Simulation summary

When Sc3GeTe2 [#70] is calculated with DFT-PBEsol, the near-Fermi-level density of states (DOS, window half-width ≈ 0.4 eV) is 0.411 states/eV per atom, the G_VRH is 44.38 GPa, the aggregate Young's modulus Y (VRH) is 110.7 GPa, the Hill-averaged Poisson ratio is 0.247, the longitudinal sound speed in the polycrystalline material is 4.880 km s⁻¹ and the polycrystalline shear wave velocity is 2.829 km s⁻¹.
When TiV3Ru8Ni4 [I4/mmm] is calculated with DFT-HSE06, the near-Fermi-level density of states (DOS, window half-width ≈ 0.4 eV) is 0.623 states/eV per atom, the frequency of the highest optical mode at Γ in the computed cell is 268.4 cm^-1 and the energy of mixing ΔE_mix (reference states: VRu2Ni and TiRu2Ni, both in space group P4/mmm) is 0.084 meV per atom.
When Ga substituting for Zn in Ba3Zn2P4 [C2/m] (1 in 8) is calculated with DFT-r2SCAN, the computed electronic gap between occupied and empty levels is 0.000 eV.
When the (100) surface of BaYNO [Pca21] (7.1 Å film) is calculated with SevenNet-0+D3(BJ) (machine-learned potential), the E_surf is 0.89 J m-2.
We ran DFT-r2SCAN on Sc2PSe [#59] and found that its V/N is 19.6 A^3/atom.
We ran mTASK on Mg2Ga [#155] (remark: doubtful) and found that its near-Fermi-level density of states (DOS, window half-width ≈ 0.4 eV) is 0.290 states/eV per atom.
When Sc substituting for Mg (Sc_Mg) in wolframite-type magnesium molybdate (1-in-4 replacement) is calculated with DFT-r2SCAN, the computed width of the largest electronic gap close to EF is 2.648 eV and the computed electronic gap between occupied and empty levels is 0.021 eV. In experiments on undoped MgMoO4 (C2/m), the band gap is 4.97 eV (single crystal, optical absorption edge).
We ran DFT-PBEsol on a (11-20)-cut slab of BaAlSnH (film thickness ~11 Å, plane indexed on the ordered lattice, I replacing the outermost H atoms) and found that its vertical height h between the lowest and highest atoms is 13.20 Å and its substituent–host NN distance in the slab is 2.664 Å.
We ran DFT (LDA) on N substituting for C (N_C) (site 3 of 5) in Si6C5Ge [#6] (1-in-10 replacement) and found that its near-Fermi-level density of states (DOS, window half-width ≈ 0.4 eV) is 0.121 states/eV per atom.
When Y6AuSe5 [C2/m] is calculated with vdW-DF-C09 (remark: doubtful: it includes the strain energy of another functional's geometry), the formation energy is -1.79 eV atom⁻¹.
We ran DFT-PBEsol on Ba3NiRu2Ir3Sb4As2 [#5] and found that its formation energy is -0.51 eV atom⁻¹.
We ran HISS on the Zr4TaN4(001) surface [#87] (d_slab = 9.2 Å) (remark: doubtful: it includes the strain energy of another functional's geometry) and found that its E_surf is 1.77 J m-2.
We ran DFT-PBEsol on LaScC [Pmmn] (remark: without LO-TO splitting) and found that its highest Γ-point phonon frequency is 442 cm^-1.
When the Au2InSn(11-20) surface [#160] (d_slab = 4.0 Å) is calculated with PET-OMat-S (machine-learned potential), the E_surf is 0.49 J m-2.
We ran r²SCAN+D3(BJ)-ATM on Ba3LaO4 [#12] and found that its near-Fermi-level density of states (DOS, window half-width ≈ 0.2 eV) is 0.225 states/eV per atom.
We ran DFT-r2SCAN on a (110)-cut slab of Pd2Au8Ag (film thickness ~8 Å, plane indexed on the ordered lattice, Hg replacing the outermost Au atoms) and found that its work function is 4.72 eV.